Calculations on HfZr₂C₂ (space group P-3m1, no. 164) with DFT-r2SCAN yield a largest atomic moment of 0.08 μB, a magnetisation of 0.00 T, a size of the spin polarisation at Fermi level of 0.00 % and a lead of parallel spins over the best other order of -6 meV per magnetic atom.

Calculations on La₂Sc₂O₅ (space group Pnma, no. 62) with DFT-r2SCAN yield a formation energy of -3.48 eV per atom.

With r2SCAN+U+rVV10, we obtain for strontium nickelate (space group R32, no. 155) a calculated least direct gap of 1.21 eV.

Measurements on the (10-10) surface of ZnO (P63mc) find an ionisation energy of 7.82 eV ((10-10) face). With DFT-r2SCAN, we obtain for the (10-10) surface of wurtzite ZnO (space group P63mc) an ionization potential of 5.87 eV.

With DFT-r2SCAN, we obtain for the (112) surface of BaCaTl6 (space group P4/mmm) a surface energy of 0.41 J/m².

With DFT-HSE06, we obtain for Na2InAlSn4 (space group P21) a calculated band gap of 0.60 eV.

Calculations on CdSn2I6 (space group C2/m) with r2SCAN+rVV10 yield a shear modulus of 8 GPa and a Young's modulus of 20 GPa.

Measurements on Co2Al9 (P21/c) find a formation enthalpy of -79.2 kcal/mol, or -0.312 eV/atom (298 K). Calculations on Co2Al9 (space group P21/c) with DFT-r2SCAN yield a formation energy of -0.28 eV per atom.